Compound, Symmetry, System, measured, Theory, Remark, CBM depth below vacuum [eV]
SnSiC2(11-20), "R3m, rhombohedral", t_film = 6.6 Å, -, DFT-LDA, -, 4.86
ZnMg5O6, -, "(100) slab, ca. 13 Å thick, outermost magnesium exchanged for tin", -, DFT (PBEsol), -, 3.32
Sc2Ge2Se5, P-3m1, "sheet, 2 layers", -, HSE06 hybrid DFT, -, 4.72
GaInSeTe, "Cm, monoclinic", "two-dimensional crystal, 1L", -, rev-vdW-DF2, doubtful, 4.32
Bi2O2Se(101), "I4/mmm, tetragonal", t_film = 3.7 Å, -, DFT (PBEsol), -, 3.43
wurtzite CuCl, P63mc, "(11-20) surface, 7.7 Å film", -, DFT-LDA, -, 4.05
zinc-blende InP(110), "F-43m, cubic", t_film = 4.2 Å, "electron affinity 4.4 eV ((110) face, derived from the photoelectric threshold)", PBEsol+D3, -, 3.53
GeSi2N4, P21/m, "(010) surface, 6.0 Å film", -, DFT (PBE), -, 4.61
cubic GaP(110), -, t_film = 7.8 Å, "electron affinity 3.45 eV (single crystal, (110) face, cleaved surface, approximate preliminary value, photoemission)", DFT (PBE), -, 4.08
ferroelectric LiTaO3, R3c, "(11-20) surface, 7.8 Å film", -, DFT (PBE), -, 3.91
Ga5InAs6(10-10), "P31m, trigonal", t_film = 18.2 Å, -, DFT (PBEsol), -, 4.13
InAl5P3As3(010), "Cm, monoclinic", t_film = 17.9 Å, -, DFT-LDA, -, 4.47